First-principles data

Task: estimate the HSE06 hybrid DFT result for La2ScAlO6 (P-6m2).
Answer: calculated smallest direct gap 2.965 eV and hole mass (harmonic mean over directions) 1.488 m_e

Q: What does DFT (PBEsol) give for copper indium diselenide (CuInSe₂) (R3̄m, No. 166)?
A: The volume is 19.6 Å³ per atom.
Experimentally, CuInSe2 (I-42d) has a volume of 24.30 Å³/atom (293 K, diffraction).

Q: What does HSE06 hybrid DFT give for Cd3 Ga4 Sr2 Zn1 (P4̄m2, No. 115)?
A: The formation energy is -0.31 eV per atom.

Q: What does MS0 give for Co1 Sb2 U1 (P4/nmm, No. 129) (remark: not the ground state)?
A: The density of states within about 0.2 eV of the Fermi level is 0.938 states/eV per atom, the spin polarisation near the Fermi level is 52.13 % and the largest spin moment on one atom is 1.395 μB.

Task: estimate the DFT (PBEsol) result for Hg1 S2 Sn1 (P3̄m1, No. 164).
Answer: lowest optical phonon at the zone centre (negative if imaginary) 14.08 cm⁻¹

Q: What does r2SCAN meta-GGA give for Cu6 Pd2 Ru1 (Immm, No. 71) (remark: doubtful)?
A: The density of states within about 0.2 eV of the Fermi level is 0.522 states/eV per atom.

Q: What does HSE06 hybrid DFT give for Hf1 S7 Se1 Sn3 (R3m, No. 160) (-0.8% (0001) biaxial strain)?
A: The mean electron effective mass is 0.40 electron masses.

Q: What does r²SCAN+D3(BJ)-ATM give for C2H3N (P21/c) (at 3 GPa)?
A: The calculated smallest direct gap is 6.731 eV.

Task: estimate the r2SCAN meta-GGA result for Ni1 Rh2 Ti3 (P3̄m1, No. 164).
Answer: volume 14.4 Å³ per atom

Task: estimate the optPBE-vdW result for C4H8I4Sn (P-421c).
Answer: volume 19.6 Å³ per atom
As measured, C4H8I4Sn (P-421c) has a volume of 19.25 Å³/atom (298 K, diffraction).

Q: What does rev-vdW-DF2 give for Hf1 S2 Se4 Ta2 (P3m1, No. 156) (external pressure of 1 GPa)?
A: The calculated band gap is 0.00 eV.

Task: estimate the HSE06 hybrid DFT result for SrCuSn (P63/mmc).
Answer: density of states within about 0.2 eV of the Fermi level 0.545 states/eV per atom, elastic constant C11 61.61 GPa, elastic constant C12 71.13 GPa, elastic constant C13 23.82 GPa, elastic constant C33 56.27 GPa and elastic constant C44 24.36 GPa

Task: estimate the SevenNet-0+D3(BJ) (machine-learned potential) result for Al5 Ga3 N8 (P1, No. 1) (P1-ordered, unlike-pair fraction 50%).
Answer: volume 10.8 Å³ per atom

Q: What does DFT-LDA give for RuPtPdCu (F-43m) (on the lattice of FePtPdCu)?
A: The net magnetic moment is 0.32 μB per atom.

Q: What does r2SCAN meta-GGA give for Ga2 Hf1 Pd9 (P4/mmm, No. 123) (using the HfPd₉Sn₂ cell parameters)?
A: The mean distance to the nearest neighbour is 2.792 Å and the mean distance from the Ga site to its 12 nearest neighbours is 2.821 Å.

Q: What does DFT (PBEsol) give for β-cristobalite-type germanium dioxide (I4̄2d, No. 122)?
A: The volume is 16.1 Å³ per atom.
When GeO2 (P42/mnm) is measured, the volume is 9.23 Å³/atom (diffraction).

Task: estimate the DFT (PBEsol) result for Cl3 I1 O8 Rb4 (Imm2, No. 44) (uniaxial strain ∥ [010]: +2%, transverse dimensions constant).
Answer: calculated smallest direct gap 1.437 eV

Task: estimate the r²SCAN-L result for indium(I) sulfide (In₂S) (C2/m, No. 12) (remark: doubtful).
Answer: density of states within about 0.2 eV of the Fermi level 0.216 states/eV per atom

Task: estimate the WC result for Ti2WC2 (P4/mbm) (remark: doubtful: it includes the strain energy of another functional's geometry).
Answer: formation energy -0.44 eV per atom

Q: What does PET-MAD-S 1.6+D3(BJ) (machine-learned potential) give for C₂₇H₂₂N₂O (P1̄, No. 2) (external pressure of 3 GPa)?
A: The volume is 7.7 Å³ per atom.
Measurements on C27H22N2O (P-1) at ambient pressure find a volume of 9.21 Å³/atom (110 K, diffraction).

Task: estimate the r²SCAN+D3(BJ) result for Bi2 Cl8 Hg3 S2 (C2/m, No. 12).
Answer: hole mass (harmonic mean over directions) 1.822 m_e

Task: estimate the DFT (PBEsol) result for Al3 Hf3 Pd1 Rh2 (P6̄2m, No. 189).
Answer: density of states within about 0.2 eV of the Fermi level 0.476 states/eV per atom

Q: What does optB88-vdW give for K1 Rb1 Te1 Zn1 (F4̄3m, No. 216) (using the RbKHgTe cell parameters)?
A: The calculated band gap is 1.77 eV.

Task: estimate the optPBE-vdW result for Na2 P1 Se4 Tl1 (I4̄2m, No. 121).
Answer: volume 29.2 Å³ per atom